Computed values

As measured, unstrained Cu3Pd (Pm-3m) has a volume of 12.56 Å³/atom (diffraction). Cu3Au-type Cu₃Pd ((001)-plane biaxial strain: +0.8%) was studied in MEAM (force field), where its cell volume per atom equals 12.1 A^3/atom.
In the lab, SnPt3 (Pm-3m) at ambient pressure shows a volume of 16.00 Å³/atom (diffraction). L12 SnPt₃ (No. 221) (at 8 gigapascals) was studied in r2SCAN meta-GGA, where its cell volume per atom equals 15.8 A^3/atom.
B₂NAs (No. 115) ([110] axis strained uniaxially by -1.5%) was studied in revTPSS, where its cell volume per atom equals 9.5 A^3/atom.
As measured, unstrained MgF2 (P42/mnm) has a volume of 10.73 Å³/atom (diffraction). tetragonal magnesium fluoride ([001] axis strained uniaxially by +2%) was studied in PBE+D3(BJ), where its cell volume per atom equals 11.1 A^3/atom.
Na2BrCl (P4/mmm) was studied in DFT (PBE), where its cell volume per atom equals 25.5 A^3/atom.
When CaO (Fm-3m) is measured, the volume is 13.92 Å³/atom (298 K, diffraction). Within DFT (PBEsol), quicklime (CaO) is found to have a cell volume per atom of 13.6 A^3/atom.
Within PET-MAD-S 1.6 (machine-learned potential), titanium molybdenum nitride (TiMoN₂) (No. 44) ((001)-plane biaxial strain: -2.4%) is found to have a cell volume per atom of 9.4 A^3/atom.
In the lab, CaF2 (Fm-3m) shows a volume of 13.50 Å³/atom (100 K, diffraction). calcium fluoride (CaF₂) (No. 225) was studied in PBEsol+D3(BJ), where its cell volume per atom equals 13.0 A^3/atom.
hafnium molybdenum titanium nitride (HfMoTi₂N₄) (No. 119) was studied in PET-MAD-S 1.6 (machine-learned potential), where its cell volume per atom equals 10.2 A^3/atom.
Within GFN1-xTB (tight binding), indium gallium nitride (InGaN₂) (No. 166) ((0001)-plane biaxial strain: -1%) is found to have a cell volume per atom of 12.5 A^3/atom.
Within WC, RbCsO₆Br₂ (No. 160) is found to have a cell volume per atom of 17.8 A^3/atom.
Experimentally, CuTi (P4/nmm) at ambient pressure has a volume of 14.22 Å³/atom (diffraction). Within r2SCAN meta-GGA, gamma-CuTi (No. 129) (at 4.5 gigapascals) is found to have a cell volume per atom of 13.7 A^3/atom.
In experiments on unstrained Mg2SiO4 (Fd-3m), the volume is 9.36 Å³/atom (diffraction). magnesium orthosilicate (Mg₂SiO₄) (No. 227) ((001)-plane biaxial strain: -1.6%) was studied in PET-MAD-S 1.6 (machine-learned potential), where its cell volume per atom equals 9.1 A^3/atom.
In experiments on GaF3 (R-3c), the volume is 11.77 Å³/atom (293 K, diffraction). gallium trifluoride (GaF₃) (No. 167) was studied in PET-OMAD-S (machine-learned potential), where its cell volume per atom equals 11.8 A^3/atom.
Within DFT (PBEsol), barium strontium magnesium antimonide (BaSrMg₄Sb₄) (No. 12) is found to have a cell volume per atom of 30.7 A^3/atom.
In experiments on In2Au (Fm-3m), the volume is 22.91 Å³/atom (diffraction). blue gold (In₂Au) was studied in DFT (PBEsol), where its cell volume per atom equals 23.4 A^3/atom.